We ran DFT-HSE06 on fluorite CdF2 (Fm-3m) and found that its calculated band gap is 5.2 eV. As measured, it has a band gap of 7.8 eV (an indirect gap, at an unstated temperature). When Al2 Co1 Ni1 (P4/mmm) (biaxially strained by +2.4% in the (100) plane, cell otherwise fixed) is calculated with LAK, the calculated band gap is 0.0 eV. We ran HSE06@PBE on Al4 As1 P3 (Pm) ((100) biaxial strain, ε = -1.5%) and found that its calculated band gap is 2.0 eV. We ran PBEsol0 on Cd4 S3 Te1 (P3m1) ((0001) biaxial strain, ε = -1.2%) and found that its calculated band gap is 1.0 eV.